Compound & Space group & System & Functional & Remark & Result & measured \\
\hline
Ge3Si11 & Imm2 & +3% uniaxial strain along [100] & DFT (PBEsol) & doubtful: the gap is so narrow that the bands may be crossed or inverted & theoretical smallest direct gap 0.098 eV & - \\
TiNbSi2 & Pmm2 & - & PW91 & - & density of states within about 0.2 eV of the Fermi energy 0.583 states/eV per atom; ⟨v_F⟩ 4.591 10⁵ m/s & - \\
scheelite-type RbTcO4 & I41/a & - & DFT (PBEsol) & - & atomic volume 18.5 Å3/atom & volume = 18.70 Å³/atom (diffraction) \\
CaCdBr4 & P2/m & - & PBE+D3(BJ) & - & atomic volume 30.4 Å3/atom & - \\
RuV3O8 & Pmmm & - & DFT (PBEsol) & - & crystallographic density D_x 5.434 g/cc; average nearest-neighbor distance 1.892 Å; a-axis lattice constant 2.753 Å; cell length b 6.480 Å; c-axis length 6.541 Å; average distance from the Ru site to its 6 nearest neighbors 1.969 Å & - \\
TaSi3C4 & P3m1 & +0.8% uniaxial strain along [0001] & GFN1-xTB (tight binding) & - & density of states within about 0.2 eV of the Fermi energy 0.458 states/eV per atom; strain energy per atom 0.788 meV per atom; applied uniaxial stress (σ > 0 for tension) 2.581 GPa & - \\
lime (CaO) & - & - & GLLB-SC & - & theoretical band gap 7.32 eV & band gap = 7.03 eV \\
Al2O3 & R-3 & +4.5% shear strain between [1-100] and [0001] & B3LYP & - & theoretical band gap 8.06 eV & unstrained Al2O3 (phase not stated): band gap = 8.8 eV (direct) \\
CdSnSSe & P4/mmm & at 4 gigapascals & DFT (PBE) & - & density of states within about 0.2 eV of the Fermi energy 0.183 states/eV per atom; ⟨v_F⟩ 7.469 10⁵ m/s & - \\
W3NbS8 & P-6m2 & - & GFN1-xTB (tight binding) & - & atomic volume 16.9 Å3/atom & - \\
LuYCo4 & F-43m & ε_[110] = -2%, uniaxial & DFT (PBE) & - & crystallographic density D_x 9.257 g/cc; average nearest-neighbor distance 2.627 Å; distance from yttrium to the closest atom in its first coordination shell 2.912 Å; first-shell Y bond distance (max.) 3.089 Å; mean strain normal to the load axis 0.793 % & - \\
HfS2 & - & sheet & optB88-vdW & - & conduction band minimum below the vacuum level 5.33 eV & - \\